| Crystal | Symmetry | System | Theory | Remark | Result | expt. |
|---|---|---|---|---|---|---|
| Ca3Be2Cu2As4 | P-3m1 | - | PBEsol | - | C33 103.7 GPa; C44 37.91 GPa; Voigt-Reuss-Hill Poisson ratio ν_VRH 0.244; longitudinal sound velocity vl (polycrystalline) 5.388 km/s; polycrystalline transverse sound velocity 3.135 km/s; Debye temperature ΘD from the average sound velocity 390.8 K | - |
| Pb2CaS3 | P-3m1 | - | LDA | - | Debye temperature ΘD from the average sound velocity 279.2 K | - |
| Sc6P3TeSe2 | #12 | - | PBEsol | - | lowest ω_opt(Γ) (< 0 if imaginary) 101.4 cm-1 | - |
| potassium tantalate | #148 | - | RS-DDH | - | calculated minimum direct band gap 7.436 eV | KTaO3 (Pm-3m): smallest direct gap = 4.35 eV (single crystal, spectroscopic ellipsometry) |
| KYIn2I5Cl | P1 | - | BEEF-vdW | - | ΔEf -1.38 eV per atom | - |
| TaMoPd2 | #65 | - | optB88-vdW | - | calculated electronic band gap 0.00 eV | - |
| RbNaH2I4 | #23 | - | r2SCAN | - | static relative permittivity 8.8 | - |
| FeNi2HgN | P4/mmm | - | HSE06 | doubtful | calculated electronic band gap 0.00 eV | - |
| MgZn2F6 | #162 | under 16 GPa pressure | r2SCAN+D4 | - | mean high-frequency relative permittivity 2.304; long-wavelength refractive index n∞ averaged over polarisation directions 1.518; Δn (ne − no) -0.040 | - |
| Au3Ag2In | P-6m2 | - | HSE12s | - | density of states within about 0.2 eV of the Fermi energy 0.227 states/eV per atom | - |
| BaTiWO6 | #149 | - | CHGNet 0.3.0+D3(BJ) (machine-learned potential) | - | Hill-averaged shear modulus GH 23.70 GPa; VRH-averaged elastic modulus E 64.33 GPa; C11 155.1 GPa; C12 90.56 GPa; C13 52.42 GPa; C33 67.33 GPa | - |
| Ta3Al2 | #127 | - | PBEsol | - | ΔEf -0.20 eV per atom | - |
| ordered Ta0.5Nb0.5Pd2 | #47 | - | r2SCAN | - | density of states within about 0.2 eV of the Fermi energy 0.598 states/eV per atom; direction-averaged ωp 5.564 eV; ρ0λ averaged over transport directions 9.377 10⁻¹⁶ Ω m² | - |
| TaSi | P-6m2 | - | HSE06 | - | ΔEf -0.32 eV per atom | - |
| RhCo4 | #166 | - | r2SCAN+rVV10 | doubtful: it includes the strain energy of another functional's geometry | ΔEf 0.03 eV per atom | - |
| Ta3Cr5 | #123 | - | PET-OMat-S (machine-learned potential) | without LO-TO splitting | highest Γ-point phonon frequency 329 cm-1 | - |
| AcInSe2 | #166 | - | PBEsol | doubtful | static relative permittivity 24.1 | - |
| beta-oxalic acid | - | under 4 GPa pressure | PBEsol+D3 | - | average volume per atom 7.7 A^3/atom | C2H2O4 (P21/c) at ambient pressure: volume = 9.77 Å³/atom (264 K, diffraction) |
| potassium metagallate | #122 | - | LDA | without LO-TO splitting | highest Γ-point phonon frequency 752 cm-1 | - |
| defect stannite zinc gallium selenide | #121 | - | MACE-MPA-0 (machine-learned potential) | - | average volume per atom 25.2 A^3/atom | - |
| CrCdInF6 | #149 | - | HSE06 | - | maximum local spin moment 2.591 μ_B | - |
| Cu2ScAlS4 | #121 | - | PBE0 | - | calculated minimum direct band gap 3.555 eV | - |
| Y3HfN4 | #65 | - | rev-vdW-DF2 | doubtful: it includes the strain energy of another functional's geometry | ΔEf -2.01 eV per atom | - |
| Cs2Y2S3Te | #156 | ε_biax = -4.5% in the (0001) plane, all other strains zero | DD-RSH-CAM | - | calculated electronic band gap 1.52 eV | - |